First-principles data

formula	space group	case	functional	remark	result	experiment
Hf2TiVO8	P2, #3	-	PBEsol	doubtful	average DOS within approximately ±0.4 eV of the Fermi level 0.276 states/eV per atom; near-E_F spin polarization 97.12 %	-
Hf2ZrNbO8	P-4m2, #115	+2.4% equibiaxial strain in (001), other strain components zero	PBEsol	doubtful: the average over energy may be far from the value at the Fermi level itself, and can even change the other way	average DOS within approximately ±0.4 eV of the Fermi level 0.252 states/eV per atom	-
PtNi3Si4	Pmc21	-	PBEsol	-	average DOS within approximately ±0.4 eV of the Fermi level 0.294 states/eV per atom	-
Fe2PtPd9	P4/mmm, #123	-	PBEsol	-	average DOS within approximately ±0.4 eV of the Fermi level 0.995 states/eV per atom; near-E_F spin polarization -26.18 %; highest spin magnetic moment among all atomic sites 3.220 Bohr magnetons	-
MnFePtNi9	Amm2, #38	-	PBEsol	-	average DOS within approximately ±0.4 eV of the Fermi level 1.130 states/eV per atom; near-E_F spin polarization -38.89 %; highest spin magnetic moment among all atomic sites 3.125 Bohr magnetons	-
W3MoGeSi7	Pm, #6	-3% (010) biaxial strain	vdW-DF-cx	-	average DOS within approximately ±0.4 eV of the Fermi level 0.115 states/eV per atom	-
InBNP	Amm2, #38	-	rVV10	-	average DOS within approximately ±0.4 eV of the Fermi level 0.264 states/eV per atom	-
Sn4GeSi7	Cm	-1% uniaxial strain along [010]	r2SCAN	-	average DOS within approximately ±0.4 eV of the Fermi level 0.118 states/eV per atom; strain-induced change in total energy 0.873 meV per atom; longitudinal stress in uniaxial tension (+) or compression (−) -0.988 GPa	-
β-Co	-	moments aligned ferromagnetically	r2SCAN	-	average DOS within approximately ±0.4 eV of the Fermi level 0.744 states/eV per atom; near-E_F spin polarization -66.73 %; highest spin magnetic moment among all atomic sites 1.935 Bohr magnetons	Co (cubic close-packed (fcc), nanocrystalline, Fm-3m): ordered moment 1.8 μB (film, 21.6 nm, for Co, 300 K, SQUID magnetometry)
Nb2WMoS8	Pmm2, #25	lattice fixed to that of Nb2WMoSe8	rev-vdW-DF2	doubtful: the average over energy may be far from the value at the Fermi level itself, and can even change the other way	average DOS within approximately ±0.4 eV of the Fermi level 0.422 states/eV per atom	-
Cu12Sn3Sb	Pmm2, #25	-	PBEsol	-	average DOS within approximately ±0.4 eV of the Fermi level 0.237 states/eV per atom	-
Mg2Mn3AlS8	R-3m, #166	lattice fixed to that of Mg2Mn3AlSe8	revPBE	-	average DOS within approximately ±0.4 eV of the Fermi level 0.374 states/eV per atom; near-E_F spin polarization 98.39 %; highest spin magnetic moment among all atomic sites 3.787 Bohr magnetons	-
TaVNbCN2	Amm2, #38	+3% equibiaxial strain in (010), other strain components zero	LDA	-	average DOS within approximately ±0.4 eV of the Fermi level 0.319 states/eV per atom	-
Sr2PdAu3Ge4	I2_12_12_1, #24	-	optB88-vdW	-	average DOS within approximately ±0.4 eV of the Fermi level 0.400 states/eV per atom	-
Ru4Ir3	P3m1	-0.75% uniaxial strain along [11-20]	LDA	-	average DOS within approximately ±0.4 eV of the Fermi level 0.873 states/eV per atom	-
Al3B3N5As	P3m1, #156	lattice fixed to that of Al3B3N5P	rev-vdW-DF2	-	average DOS within approximately ±0.4 eV of the Fermi level 0.181 states/eV per atom	-